DFT results

r2SCAN+D4 gives AlCl₃ (aluminum chloride) (P2₁/c, no. 14) an atomic volume of 27.4 A^3/atom. Experiment gives AlCl3 (C2/m) a volume of 22.09 Å³/atom (diffraction). PBE gives Gd6S11 (Pm) an atomic volume of 21.4 A^3/atom. r2SCAN gives Pb2SnF6 (P31m) a net spin moment of 0.00 Bohr magnetons per atom. PBE predicts that Y₃Na₃I₄Br₈ (P2/m, no. 10) has a theoretical band gap Eg of 2.92 eV. r2SCAN predicts that K₄CuNiS₄ (potassium copper nickel sulfide) (I222, no. 23) has a maximum atomic magnetic moment μ_max of 1.46 μB, a spontaneous magnetization of 0.00 T and an energetic preference for ferromagnetism over the lowest-lying alternative ordering of -10 meV per magnetic atom. r2SCAN predicts that Ni₂GaO₄ (nickel gallium oxide) (Fd-3m, no. 227) has a maximum atomic magnetic moment μ_max of 1.33 μB, a spontaneous magnetization of 0.51 T, an abs(P(EF)) of 100 % and an energetic preference for ferromagnetism over the lowest-lying alternative ordering of 6 meV per magnetic atom. r2SCAN gives ScAl₃O₆ (scandium aluminum oxide) (P2, no. 3) a density ρ of 3.96 g/cm³ and a crystal binding energy relative to isolated atoms of 6.55 eV/atom. HSE06 gives Cs₂BiTaO₆ (cesium bismuth tantalum oxide) (Fm-3m, no. 225) a theoretical direct band gap of 1.32 eV, a density ρ of 8.55 g/cm³ and an energy relative to competing phases of 249 meV atom⁻¹. r2SCAN gives KNaFeO₅P (Pbcm, no. 57) an atomic volume of 15.9 A^3/atom. r2SCAN gives HgPd2Te3 (P-3m1) a net spin moment of 0.00 Bohr magnetons per atom. r2SCAN+U+rVV10 predicts that Mo₂Rb₃HBr₈ (Cm, no. 8) has an enthalpy of formation of -1.28 eV/atom. r2SCAN+U gives CeMo₂O₇ (cerium molybdenum oxide) (P2₁/m, no. 11) an enthalpy of formation of -2.46 eV/atom.